DFT results

Compound, Symmetry, Case, expt., Functional, Remark, Result
Co3Pd, Imm2, spins ferromagnetic, -, PBEsol, -, total magnetic moment per atom 1.41 Bohr magnetons per atom
SnPtS₂Se₂, "Pm, #6", "+2.4% uniaxial strain along [010], other dimensions held", -, PBE+D3(BJ), -, total energy per atom referenced to zero strain 5.285 meV per atom; uniaxial stress σ (positive in tension) 3.278 GPa
HfZr2TiO8, C222, -, -, PBE, -, cell volume per atom 13.8 A^3/atom
K2MgCrF6, I4/mmm, at 2.5 GPa, -, PBE, -, total magnetic moment per atom 0.40 Bohr magnetons per atom
intermetallic Co₂NiCu, "P6̄m2, #187", -, -, PBE, -, Drude plasma energy ħω_p along the c axis 5.398 eV; mean ρ0 × λ over crystal directions 7.114 10⁻¹⁶ Ω m²; resistivity–mean free path product in the basal plane 6.253 10⁻¹⁶ Ω m²; ρλ product along [001] 9.816 10⁻¹⁶ Ω m²
rhombohedral Al₄C₃, -, -, "formation enthalpy -207.3 kJ/mol (298 K, solution calorimetry in hydrochloric acid)", LDA, -, enthalpy of formation -0.14 eV/atom
La₂GeSiO₇, "Cm, #8", on the lattice of In2GeSiO7, -, r2SCAN, -, computed smallest valence-to-conduction band gap at the same k-point 5.045 eV
ZrTe₂I₂, -, isolated sheet, -, r2SCAN, -, avg. NN distance rNN 2.858 Å; geometric thickness (center to center of the outermost atoms) 4.737 Å; lattice parameter a 7.492 Å; unit cell dimension b 13.50 Å; average distance from the Zr site to its 8 nearest neighbors 3.018 Å
ordered Ga₀.₂₅Al₀.₇₅N, "P3m1, #156", -, "Ga0.25Al0.75N (alloy, P63mc): band gap 5.2 eV (film, doped, 295 K, photoluminescence)", r2SCAN, -, computed bandgap energy 3.90 eV
RuCoSi2, P4/mmm, -, -, LDA (VWN), -, N(E) within ~0.2 eV of EF 0.425 states/eV per atom; Fermi velocity averaged over the Fermi surface 4.221 10⁵ m/s
CuScI₃Br, "Cm, #8", -, -, LDA, doubtful: the gap is so narrow that the bands may be inverted, electron effective mass m* 0.88 m₀
beta-HgS, -, on the lattice of CdS, "unstrained HgS (cinnabar, P3121): longitudinal speed of sound 2.4 km/s, transverse speed of sound 1.27 km/s; unstrained HgS (phase not stated): Debye temperature 152 K (calorimetric, extrapolated to 0 K)", PET-OMat-S (machine-learned potential), -, isotropic aggregate VP 3.324 km s⁻¹; polycrystalline transverse sound velocity 1.544 km s⁻¹; Debye temperature from elastic constants 174.4 K
barium aluminum tantalum oxide Ba₂AlTaO₆, "P4/mmm, #123", +5.4% shear strain between [100] and [001], -, PBEsol, doubtful, electron effective mass m* 0.39 m₀
gold lithium selenide AuLi₃Se₂, "Cmme, #67", -, -, PET-OMat-S (machine-learned potential), -, enthalpy of formation -0.81 eV/atom
magnesium manganese gallium arsenide MgMn₆Ga₃As₃, "P6̄m2, #187", +2.4% biaxial strain in the (0001) plane, -, PBE, -, N(E) within ~0.4 eV of EF 0.569 states/eV per atom; spin polarization near EF -20.25 %; maximum atom-resolved spin moment 2.238 μB; total energy per atom referenced to zero strain 13.20 meV per atom; mean in-plane normal stress in the tension-positive convention 5.741 GPa
Ga₃Al₂PAs₄, "R3m, #160", -1% uniaxial strain along [0001], -, PBE, -, ⟨ε⊥⟩ 0.189 %